Rh₄As₄Se₃S [Cm, no. 8]
functional: MACE-MPA-0+D3(BJ) (machine-learned potential)
incompressibility: 163 GPa

Ti₄CoPd [Cmmm, no. 65]
functional: PBEsol
incompressibility: 159 GPa

CsIBr2 [R-3m]
functional: PBEsol
incompressibility: 10 GPa

In₂Al₄Sb₃As₃ [P3m1, no. 156]
functional: MACE-MPA-0 (machine-learned potential)
incompressibility: 50 GPa

Ta2BeCo3 [R-3m]
functional: MACE-MPA-0 (machine-learned potential)
incompressibility: 209 GPa

Ba2Lu2AgAuSe2Te4 [Amm2]
functional: PET-OMAD-S (machine-learned potential)
incompressibility: 42 GPa

HfZrTi2N4 [Pmmm]
functional: PBEsol
incompressibility: 280 GPa

BaSrPd2Ga2Sn4 [Amm2]
functional: PET-OMat-S (machine-learned potential)
incompressibility: 55 GPa

LiScSe₂ [R3̄m, no. 166]
functional: PET-OMAD-S (machine-learned potential)
incompressibility: 47 GPa

InVO₄ [Cmcm, no. 63]
functional: r²SCAN
incompressibility: 88 GPa
experiment: bulk modulus 69 GPa (powder, synchrotron X-ray diffraction in a diamond-anvil cell)

Al₄PAs₂Sb [R3m, no. 160]
functional: PET-OMat-S (machine-learned potential)
incompressibility: 63 GPa

CsO₃Cl [P2₁/m, no. 11]
functional: PBEsol
incompressibility: 11 GPa

Ga₄Al₂BSb₇ [R3m, no. 160]
functional: PET-OMAD-S (machine-learned potential)
incompressibility: 53 GPa

ordered AlAs₀.₂₅Sb₀.₇₅ [I4̄2m, no. 121]
functional: PBEsol
incompressibility: 58 GPa

MgLu2SiO6 [R-3]
functional: PBEsol
incompressibility: 155 GPa

YMoB₄ [P6/mmm, no. 191]
functional: PBEsol
incompressibility: 238 GPa

Sn₅Ge₄Pb₃ [Cm, no. 8]
functional: PET-OMat-S (machine-learned potential)
incompressibility: 36 GPa

Hf₃MoRu₂ [P4/mmm, no. 123]
functional: PET-OMAD-S (machine-learned potential)
incompressibility: 178 GPa

Au2Pd2SnSb [I4mm]
functional: PBEsol
incompressibility: 126 GPa

Ti₂W₃C₂N₃ [P6̄m2, no. 187]
functional: PBEsol
incompressibility: 337 GPa

Ta₃Ti₃Ge₂Si [P6̄2m, no. 189]
functional: PET-OMat-S (machine-learned potential)
incompressibility: 168 GPa

MgPbPAs [I212121]
functional: PBEsol
incompressibility: 49 GPa

CaCu₂Ag₂ [I4/mmm, no. 139]
functional: PET-OMat-S (machine-learned potential)
incompressibility: 67 GPa

Ca₃MoO₆ [R3, no. 146]
functional: PBEsol
incompressibility: 113 GPa